Simulation summary

Formula, Space group, Method, Result, lab value
GdZrO4, Pbam, r2SCAN+rVV10, computed smallest valence-to-conduction band separation at the same k-point 4.36 eV, -
SbTe2IO12, P-1, DFT-HSE06, computed smallest valence-to-conduction band separation at the same k-point 2.97 eV, -
Au2SnMoS6, P1, r2SCAN+rVV10, computed smallest valence-to-conduction band separation at the same k-point 0.48 eV, -
RhPS, Pca21, DFT-HSE06, computed smallest valence-to-conduction band separation at the same k-point 2.54 eV, -
BaHfWO6, P-1, DFT-r2SCAN, computed smallest valence-to-conduction band separation at the same k-point 3.98 eV, -
BaFe2S4, Fddd, DFT-HSE06, computed smallest valence-to-conduction band separation at the same k-point 2.37 eV, -
spinel magnesium thioaluminate, -, r2SCANh, computed smallest valence-to-conduction band separation at the same k-point 3.62 eV; D_calc 2.61 g cm⁻³, "MgAl2S4 (Pnma): band gap 4.33 eV (single crystal, 13 K, optical absorption)"
lithium nitridoferrate(III), Pmma, DFT-HSE06, computed smallest valence-to-conduction band separation at the same k-point 3.06 eV, -
YMnGeO5, C2/c, DFT-HSE06, computed smallest valence-to-conduction band separation at the same k-point 3.67 eV, -
NaBaAlWO6, P1, DFT-HSE06, computed smallest valence-to-conduction band separation at the same k-point 4.82 eV, -
C5H4, I-42m, DFT-HSE06, computed smallest valence-to-conduction band separation at the same k-point 5.25 eV, -
V4Pt5Ge5, I-4, DFT-HSE06, computed smallest valence-to-conduction band separation at the same k-point 1.47 eV; computed Eg^SOC 1.24 eV, -
Ag3ScZrTe5, Pm, r2SCAN+rVV10, computed smallest valence-to-conduction band separation at the same k-point 0.23 eV, -
ZnSb2Te4, P-3m1, HSEsol, computed smallest valence-to-conduction band separation at the same k-point 0.61 eV; computed Eg^SOC 0.20 eV; D_calc 6.28 g cm⁻³; decomposition energy (negative if stable) 33 meV per atom, -
Al2GeS, I-42d, DFT-HSE06, computed smallest valence-to-conduction band separation at the same k-point 2.14 eV; computed Eg^SOC 1.76 eV, -
Li2AgF6, P42/mnm, DFT-HSE06, computed smallest valence-to-conduction band separation at the same k-point 2.11 eV, -